compound  symmetry  case  method  remark  result  experiment
MgSc2Al9  P4/mmm  neutral Sc vacancy defect, 48-atom supercell, referenced to the pure elements  BEEF-vdW  doubtful: it includes the strain energy of another functional's geometry  defect formation energy 2.19 eV  -
Cd3Zn2S4Te  C2  Ag substituting for Cd (site 1 of 3), 1 in 9  r2SCAN+D3(BJ)  doubtful  computed widest gap near the Fermi level 0.499 eV  -
Na2SnBr4  Cmmm  In substitutional on Sn, substituted fraction x = 1/4  SCAN+rVV10  doubtful: it includes the strain energy of another functional's geometry  substitution energy 0.14 eV  -
MgRuGa  Amm2  (100) facet, 6.3 Å thick layer  HISS  -  work function 4.35 eV  -
Cs2NbBr2I4  I4/mmm  neutral Nb vacancy, 36-atom cell  DFT-r2SCAN  -  density of states within about 0.4 eV of the Fermi level 0.572 states/eV per atom  -
Ta8Nb2C5  P-1  neutral Ta vacancy defect (site 2 of 4), calculated in a cell of 30 atoms  rev-vdW-DF2  -  density of states within about 0.4 eV of the Fermi level 0.449 states/eV per atom  -
Ti3TaNb2Ru6  P-3m1  -  HSE12s  -  density of states within about 0.4 eV of the Fermi level 0.638 states/eV per atom  -
Sc3Pd2Cu  P-3m1  Hf substitutional on Sc (next to 1 Cu and 7 Pd), substituted fraction x = 1/18  DFT-PBEsol  -  density of states within about 0.4 eV of the Fermi level 0.764 states/eV per atom  -
HgPtCl6  C2/m  atomically thin sheet, 2 layers thick  rVV10  -  cleavage energy 0.33 J/m²  -
Os2AlInO8  P-1  -  DFT-PBEsol  doubtful  energy of mixing from OsAlO4 and OsInO4 in the P21/c structure 18.90 meV/atom  -
AgCo4MnTe5Se3  Cm  -  DFT-r2SCAN  -  volume 21.7 Å³ per atom  -
SrZrP2O8  P-1  S substitutional on O (site 7 of 8), substituted fraction x = 1/32  DFT-PBEsol  doubtful: the cell isn't fully relaxed  computed widest gap near the Fermi level 3.533 eV; computed gap between filled and empty levels 3.533 eV  -
Pb5STe4  C2/m  (010) facet, 6.7 Å thick layer  DFT-PBEsol  -  surface energy 0.51 J/m²  -
InGa3TeSe3  Cm  -  rVV10  doubtful: the gap is so narrow that the bands may be crossed or inverted  computed band gap 0.12 eV  -
Th2N2S  P-3m1  (11-20) surface, 8.0 Å film  DFT-HSE06  -  ionization potential 4.27 eV  -
zirconium(III) nitride  P-62m  -  DFT-r2SCAN  -  volume 13.2 Å³ per atom  ZrN (Fm-3m): volume = 11.99 Å³/atom (diffraction)